crystal & symmetry & case & theory & remark & result & measured \\
\hline
pyrite FeS$_{2}$ & Pa$\bar{3}$, cubic & - & PBE+U & - & spin contribution to the Fe magnetic moment 3.45 μ_B & - \\
rock-salt BaSe & Fm$\bar{3}$m, cubic & - & r2SCAN+rVV10, Reuss's bound at 300 K & - & bulk modulus K 39 GPa & bulk modulus = 41.5 GPa \\
orthorhombic SrSn$_{2}$Se$_{4}$ & Fdd2, orthorhombic & - & r²SCAN & it relaxed far from the starting structure & cohesive energy per atom 3.59 eV/atom & - \\
monoclinic GaBr$_{3}$ & P2$_{1}$/c, monoclinic & - & r2SCAN+D4 & - & average volume per atom 33 A^3/atom & volume = 32.76 Å³/atom (diffraction) \\
Tb3Fe5O12 & Ia-3d & - & BEEF-vdW & - & shear modulus of a randomly oriented polycrystal 66.7 GPa; Young's modulus of a randomly oriented polycrystal 173 GPa; isotropic Poisson ratio ν 0.300; elastic stiffness constant C$_{11}$ 233 GPa; elastic stiffness constant C$_{12}$ 99.5 GPa; elastic stiffness constant C$_{13}$ 99.5 GPa & - \\
hexagonal Hg$_{3}$AsS$_{4}$Br & P6$_{3}$mc, hexagonal & - & GGA-PBEsol & - & lattice parameter a 7.440 Å; unit-cell parameter c 9.290 Å & a = 7.43, c = 9.364 Å (hexagonal) \\
tetragonal TlSe & I4/mcm, tetragonal & - & HSEsol & - & lattice parameter a 7.982 Å; unit-cell parameter c 6.953 Å & a = 8.024 Å (B37) \\
rutile GeO$_{2}$ & - & - & r²SCAN & - & calculated E$_{g}$^dir 2.51 eV & band gap = 4.6 eV (rutile) \\
monoclinic CaV$_{2}$O$_{6}$ & C2/m, monoclinic & - & r²SCAN & - & lattice parameter a 10.120 Å; unit-cell parameter c 7.128 Å; lattice parameter β 103.48 deg & a = 10.063, b = 3.674, c = 7.04 Å (powder, synchrotron X-ray diffraction, on the paper's own axes) \\
L21 Ni$_{2}$TiIn & - & - & optB88-vdW & - & E$_{f}$ -0.4 eV/atom & formation enthalpy = -114 kJ/mol (by high-temperature direct reaction calorimetry) \\
CaZn2 & Imma & - & r²SCAN & - & E$_{f}$ -0.3 eV/atom & formation enthalpy = -22.5 kcal/mol, or -0.325 eV/atom (298 K) \\
PbAlO(BO3) & Pnma & - & HSEsol & - & average volume per atom 11 A^3/atom & volume = 11.33 Å³/atom (diffraction) \\
alpha-Bi2O3 & P21/c & - & optB86b-vdW & - & calculated E$_{g}$^dir 2.44 eV & Bi2O3 (β, tetragonal, P-421c): band gap = 2.58 eV \\
trirutile ZnTa$_{2}$O$_{6}$ & - & - & GGA-PBEsol & - & ε$_{s}$ 40 & ZnTa2O6 (Pbcn): static permittivity = 37.6 (ceramic, microwave frequency) \\
orthorhombic ZrGeTe$_{4}$ & Cmc2$_{1}$, orthorhombic & at the r2SCAN+rVV10 geometry & CAM-B3LYP & - & calculated energy band gap 3.1 eV & optical gap = 0.5 eV (roughly, an indirect gap, at room temperature, from a Tauc plot, on bulk flakes) \\
columbite NiNb$_{2}$O$_{6}$ & - & - & HSEsol & - & E$_{f}$ -2.6 eV/atom & - \\